With rev-vdW-DF2, we obtain for monoclinic HfSSe in C2/m, #12 (P = 3 GPa) a volume per atom of 22.1 Å^3/atom.
Calculations on Ta3AlC in Pm-3m with revPBE yield an E_f of -0.15 eV/atom.
With DFT (PBE), we obtain for monoclinic ordered W0.75Mo0.25Si2 in C2/m, #12 (+1.5% strain along the [010] axis, no transverse cell relaxation) a calculated energy band gap of 0.00 eV.
Calculations on orthorhombic CoGeNiSi in Pmc2_1, #26 (under +5.4% shear between [001] and [100]) with DFT (PBEsol) yield an electronic density of states near the Fermi level (within about 0.2 eV) of 0.350 states/eV per atom.
With vdW-DF-C09, we obtain for tetragonal C5Si4Ti in I-4m2, #119 a hole eff. mass (directional harmonic avg.) of 0.621 m0.
With PET-OMat-S (machine-learned potential), we obtain for orthorhombic CoGeIrSi in Pmm2, #25 a bulk modulus B of 183 GPa.
With DFT-LDA, we obtain for cubic Cs2F6NiTl in Fm-3m, #225 (P = 5 GPa) a magnetization M of 0.10 Bohr magnetons per atom.
Calculations on monoclinic ordered Ge0.75Si0.25 in C2/m, #12 ((001) in-plane biaxial strain of -2%) with DFT (PBEsol) yield a calculated energy band gap of 0.00 eV.
With DFT (PBE), we obtain for hexagonal Al3Cu3Ir2 in P-6m2, #187 an E_f of -0.34 eV/atom.
Calculations on Si2N2O in Cmc21 (-4.5% biaxial strain in the (010) plane, other dimensions held) with DFT (PBEsol) yield a hole eff. mass (directional harmonic avg.) of 1.614 m0, an elastic strain energy of 50.09 meV atom⁻¹ and a mean biaxial stress (tension positive) of -14.92 GPa.
Calculations on monoclinic ordered Hf0.5Ti0.5O2 in Pc, #7 ((001) in-plane biaxial strain of -1%) with DFT (PBE) yield a maximum first-shell bond length around oxygen of 2.178 angstrom and a perpendicular strain ε⊥ along the (001) normal of 0.986 %.
Experimentally, unstrained AgAl (R-3m) has a volume of 17.18 Å³/atom (diffraction). Calculations on monoclinic AgAl in C2/m, #12 ((100) in-plane biaxial strain of -1%) with DFT (PBE) yield a volume per atom of 16.9 Å^3/atom.
Calculations on aphthitalite (K3NaO8S2) (+2.4% biaxial strain in (10-10), no Poisson relaxation) with DFT (PBEsol) yield a calculated direct band gap of 5.311 eV.
Calculations on orthorhombic AsB4N3 in Pmm2, #25 ((100) in-plane biaxial strain of -0.5%) with MACE-MPA-0 (machine-learned potential) yield an elastic strain energy of 0.761 meV atom⁻¹ and a mean biaxial stress (tension positive) of -3.173 GPa.
With DFT (PBEsol), we obtain for tetragonal CoFe2V in P4/mmm, #123 (+1.5% axial strain in the [100] direction) (remark: doubtful) an electronic density of states near the Fermi level (within about 0.2 eV) of 1.015 states/eV per atom, an average Fermi velocity of 2.175 10⁵ m/s, a spin polarization near EF of -63.76 %, a maximum site-projected spin moment of 1.816 μ_B, an elastic strain energy of 1.414 meV atom⁻¹ and a uniaxial stress (+ tensile, − compressive) of 2.252 GPa.
With DFT (PBEsol), we obtain for SiGe5N8 in Pm (-0.5% uniaxial strain along [010]) a calculated direct band gap of 2.521 eV.
Calculations on trigonal N12Ta5W5 in P321, #150 (under +4.5% shear between [11-20] and [1-100]) with DFT (r2SCAN) yield an electronic density of states near the Fermi level (within about 0.4 eV) of 0.304 states/eV per atom.
In experiments on unstrained RhTe2 (Pa-3), the volume is 22.27 Å³/atom (diffraction). Calculations on orthorhombic rhodium ditelluride in Pnnm, #58 (-0.5% axial strain in the [010] direction) with DFT (PBE) yield a volume per atom of 25.1 Å^3/atom.
In the lab, Fe (Im-3m) shows a = 2.866 Å (bcc, polycrystal, 298 K, high-purity vacuum-melted iron) and a density of 7.87 g/cm³ (α). Calculations on α-elemental iron with DFT (PBEsol) yield a lattice parameter a of 2.786 angstrom, a density of 8.581 g/cc and a ⟨dNN⟩ of 2.412 angstrom.
With DFT (PBE), we obtain for Ga4Al3P7 in R3m (R3m order with 29% unlike pairs) a volume per atom of 20.9 Å^3/atom.
In experiments on Si (Cmcm), a = 3.815, b = 10.684, c = 12.628 Å (single crystal, 100 K, single-crystal X-ray diffraction, on the paper's own axes). In experiments on unstrained Si (Si24, Cmcm), the density is 2.163 g/cm³. With DFT (PBE), we obtain for open-framework elemental silicon (Si24) ((001) in-plane biaxial strain of -1.5%) a lattice parameter a of 3.799 angstrom, a unit cell dimension b of 10.60 angstrom, a cell parameter along the c axis of 12.87 angstrom, a density of 2.159 g/cc, a ⟨dNN⟩ of 2.331 angstrom and a smallest first-neighbour distance of silicon of 2.324 angstrom.
Calculations on orthorhombic SSe2Sn3 in Cmmm, #65 (under +3.6% shear between [100] and [001]) with SevenNet-l3i5 (machine-learned potential) yield an elastic strain energy of 1.333 meV atom⁻¹ and a τ_shear of 0.444 GPa.
In the lab, MgZnO2 (alloy, P63mc) shows a band gap of 4.5 eV (film). With DFT (PBEsol), we obtain for MgZnO2 in P3m1 (-1% uniaxial strain along [0001]) a calculated energy band gap of 1.56 eV.
With PET-MAD-S 1.6 (machine-learned potential), we obtain for trigonal Cd3MgS2Se2 in P3m1, #156 a Voigt–Reuss–Hill shear modulus of 16.77 GPa, a VRH-averaged elastic modulus E of 45.56 GPa, a second-order elastic constant C11 of 76.20 GPa, a second-order elastic constant C12 of 44.72 GPa, a second-order elastic constant C13 of 38.22 GPa and a second-order elastic constant C33 of 89.49 GPa.